First-principles data

LaScAl2O6 (No. 123), at 15 GPa by GGA-PBE → calculated electronic band gap 2.06 eV
WMo2 (No. 12), shear strain of +3.6% between the [010] and [001] directions by rev-vdW-DF2 → calculated electronic band gap 0.00 eV
2H-AgInO2 (P63/mmc), -2% biaxial strain in the (0001) plane by HSE06@PBE → calculated direct band gap 2.312 eV; vs expt.: unstrained AgInO2 (3-layer polytype, R-3m): smallest direct gap 3.0 eV (powder, diffuse reflectance)
WMoN2 (No. 25), [010] axis strained by +1.5%, remaining dimensions unchanged by GGA-PBEsol → lowest zone-center optical phonon frequency (negative if imaginary) 90.39 cm-1